compound  space group  system  method  average volume per atom [Å^3/atom]  experiment
CuZrSiAs  P4/nmm, #129  +1% equibiaxial strain in (001)  PBEsol  15.9  -
MnO  I-4m2  -0.75% biaxial strain in the (001) plane  LDA  11.3  unstrained MnO (Fm-3m): volume 10.97 Å³/atom (diffraction)
SnZnS2  P-6m2  -  LDA  25.7  -
Ag₁₂RhGd  Fm3̄c, #226  -  PBE+U  19.7  -
Mn₃Si  Pm3̄m, #221  -  PW91  11.6  Mn3Si (Fm-3m): volume 11.67 Å³/atom (diffraction)
Ti₂NbO₆  P3̄m1, #164  -  PBE  9.8  -
ordered LaGa₀.₅Al₀.₅O₃  C2/m, #12  -  MACE-MPA-0 (machine-learned potential)  11.6  -
NbWSe2Te2  P3m1  -3% biaxial strain in the (0001) plane  rev-vdW-DF2  22.6  -